DFT results

| Compound | Space group | System | Functional | Remark | Result | lab value |
|---|---|---|---|---|---|---|
| IrPt3 | Pm-3m | - | DFT-PBE | - | density of states within about 0.4 eV of the Fermi level 1.398 states/eV per atom | - |
| TaAu3 | Fm-3m | - | DFT-PBE | - | density of states within about 0.4 eV of the Fermi level 0.391 states/eV per atom | - |
| MgPbS$_2$ | P4/mmm | - | PW91 | - | density of states within about 0.4 eV of the Fermi level 0.035 states/eV per atom | - |
| pyrite-type OsTe$_2$ | - | - | DFT-PBE | doubtful | density of states within about 0.4 eV of the Fermi level 0.106 states/eV per atom | - |
| Pb | Fm$\bar{3}$m | - | RPBE | doubtful | density of states within about 0.4 eV of the Fermi level 0.553 states/eV per atom | - |
| B1 CZr | - | - | MS2 | - | density of states within about 0.4 eV of the Fermi level 0.144 states/eV per atom | - |
| PdRh | P4/mmm | - | DFT-PBE | - | density of states within about 0.4 eV of the Fermi level 1.769 states/eV per atom; energy of mixing from Pd and Rh in the Fm-3m structure 108.4 meV/atom | - |
| LaCd | R-3m | - | TPSS | - | density of states within about 0.4 eV of the Fermi level 1.099 states/eV per atom | - |
| C$_4$TaTi$_3$ | Pm$\bar{3}$m | - | DFT-PBEsol | - | density of states within about 0.4 eV of the Fermi level 0.238 states/eV per atom; shear modulus (Hill average) 209.4 GPa; Young's modulus (Hill average) 506.1 GPa; highest zone-centre vibration of the computed cell 657.1 cm⁻¹; energy of mixing from TaC and TiC in the Fm-3m structure -55.92 meV/atom; Poisson's ratio (Hill average) 0.208 | - |
| B$_8$Mg$_3$Ti | P6/mmm | - | DFT-PBEsol | - | density of states within about 0.4 eV of the Fermi level 0.273 states/eV per atom; shear modulus (Hill average) 150.7 GPa; Young's modulus (Hill average) 351.8 GPa; elastic constant C11 479.8 GPa; elastic constant C12 56.58 GPa; elastic constant C13 61.71 GPa | - |
| PbSc$_3$Se$_4$ | Pm$\bar{3}$m | - | DFT-PBEsol | - | density of states within about 0.4 eV of the Fermi level 0.614 states/eV per atom; shear modulus (Hill average) 36.81 GPa; Young's modulus (Hill average) 95.28 GPa; highest zone-centre vibration of the computed cell 189.8 cm⁻¹; energy of mixing from ScSe and PbSe in the Fm-3m structure 169.4 meV/atom; Poisson's ratio (Hill average) 0.294 | - |
| CuIr3 | Pm-3m | - | DFT-PBEsol | - | density of states within about 0.4 eV of the Fermi level 1.349 states/eV per atom; shear modulus (Hill average) 131.6 GPa; Young's modulus (Hill average) 347.2 GPa; highest zone-centre vibration of the computed cell 213.9 cm⁻¹; energy of mixing from Ir and Cu in the Fm-3m structure 223.3 meV/atom; Poisson's ratio (Hill average) 0.320 | - |
| Ga$_4$Sr | Fmmm | - | PBE+D4 | - | density of states within about 0.4 eV of the Fermi level 0.233 states/eV per atom | - |
| InN$_2$Zr | P4/nmm | 2:2 superlattice | DFT-PBE | - | density of states within about 0.4 eV of the Fermi level 0.196 states/eV per atom | - |
| Ag$_3$Rh | Pm$\bar{3}$m | - | DFT (LDA) | - | density of states within about 0.4 eV of the Fermi level 0.712 states/eV per atom; energy of mixing from Rh and Ag in the Fm-3m structure 233.2 meV/atom | - |
| C$_2$HfTa | P4/mmm | 1:1 superlattice | DFT-PBE | - | density of states within about 0.4 eV of the Fermi level 0.260 states/eV per atom | - |
| C$_4$TiZr$_3$ | Pm$\bar{3}$m | - | DFT-PBE | - | density of states within about 0.4 eV of the Fermi level 0.169 states/eV per atom; energy of mixing from ZrC and TiC in the Fm-3m structure 60.71 meV/atom | - |
| fcc Ca | - | - | DFT-PBEsol | - | density of states within about 0.4 eV of the Fermi level 1.168 states/eV per atom; shear modulus (Hill average) 8.30 GPa; Young's modulus (Hill average) 21.58 GPa; elastic constant C11 22.86 GPa; elastic constant C12 15.53 GPa; elastic constant C44 14.21 GPa | shear modulus = 7.9 GPa (α (A1), 298 K), Young's modulus = 19.52 GPa (fcc (A1), 348 K), C11 = 27.8 GPa (inelastic neutron scattering), C12 = 18.22 GPa (inelastic neutron scattering), C44 = 16 GPa |
| MgZn | Pmma | - | DFT-PBE | - | density of states within about 0.4 eV of the Fermi level 0.279 states/eV per atom | - |
| HfZr2B6 | R-3m | - | DFT-PBEsol | - | density of states within about 0.4 eV of the Fermi level 0.091 states/eV per atom; shear modulus (Hill average) 244.9 GPa; Young's modulus (Hill average) 556.8 GPa; highest zone-centre vibration of the computed cell 796.2 cm⁻¹; energy of mixing from HfB2 and ZrB2 in the P6/mmm structure 0.582 meV/atom; Poisson's ratio (Hill average) 0.137 | - |
| fluorite-type CoSi2 | Fm-3m | - | DFT (LDA) | - | density of states within about 0.4 eV of the Fermi level 0.328 states/eV per atom | - |
| B$_6$Hf$_2$Mg | R$\bar{3}$m | - | DFT-PBE | - | density of states within about 0.4 eV of the Fermi level 0.228 states/eV per atom; energy of mixing from MgB2 and HfB2 in the P6/mmm structure 56.58 meV/atom | - |
| AlB2-type VB2 | P6/mmm | - | revPBE | - | density of states within about 0.4 eV of the Fermi level 0.389 states/eV per atom | - |
| gamma-AlTi | P4/mmm | - | DFT-PBE | - | density of states within about 0.4 eV of the Fermi level 0.872 states/eV per atom | - |